Calculated properties

Q: What does PBE give for GeSnO4 (space group Cmmm)?
A: The average electron effective mass is 0.16 m₀.

In the lab, Ga2O3 (alpha (corundum, rhombohedral), R-3c) shows an electron mass of 0.297 m_e (film, in the basal plane, infrared ellipsometry).
Q: What does LDA give for corundum-type gallium oxide?
A: The average electron effective mass is 0.25 m₀.

Task: estimate the PBEsol result for ZnCdSi2O6 (space group Cm, No. 8) (ε_biax = +1.5% in the (010) plane, all other strains zero).
Answer: average electron effective mass 0.28 m₀

Task: estimate the PBE+D3(BJ) result for ordered WS1.5Te0.5 (space group P3m1, No. 156) (-3.6% strain along the [1-100] axis, no transverse cell relaxation) (remark: doubtful).
Answer: average electron effective mass 0.47 m₀

Q: What does PBE+U give for PbCaTi2O6 (space group I-42m) (remark: doubtful)?
A: The average electron effective mass is 1.01 m₀.

Task: estimate the PBEsol result for ordered CdSe0.75Te0.25 (space group Cm, No. 8) (sheared by +3.38% between the [010] and [100] axes) (remark: doubtful: the gap is so narrow that the bands may be inverted).
Answer: average electron effective mass 0.04 m₀

Task: estimate the PBEsol result for InAsO4 (space group P3121) (+0.8% biaxial strain in the (0001) plane).
Answer: average electron effective mass 0.38 m₀

Q: What does LDA give for tetragonal bismuth oxychloride (space group P4/nmm, No. 129)?
A: The average electron effective mass is 0.37 m₀.

Q: What does r2SCAN give for YPdInO4 (space group I4mm)?
A: The average electron effective mass is 0.22 m₀.

Task: estimate the r2SCAN result for manganese silicon nitride (space group Pna21, No. 33) (biaxial ε_∥ = +1%, (010) plane).
Answer: average electron effective mass 2.75 m₀

Q: What does LDA give for ordered AlP0.75As0.25 (space group Amm2, No. 38) (ε_biax = +2% in the (001) plane, all other strains zero) (remark: doubtful)?
A: The average electron effective mass is 0.31 m₀.

Task: estimate the r2SCAN result for double perovskite Rb2AgSbCl6 (biaxial ε_∥ = -2.4%, (111) plane).
Answer: average electron effective mass 0.36 m₀

Task: estimate the PBEsol result for Mg2SnS3 (space group Immm, No. 71).
Answer: average electron effective mass 0.39 m₀

Q: What does PW91 give for a 2D form of LiSbBr4?
A: The average electron effective mass is 0.39 m₀.

Task: estimate the PBE+D3 result for K5AgSe3 (space group P-62m, No. 189).
Answer: average electron effective mass 0.26 m₀

Q: What does r2SCAN give for spinel cobalt rhodite (ε_biax = +2% in the (001) plane, all other strains zero)?
A: The average electron effective mass is 0.57 m₀.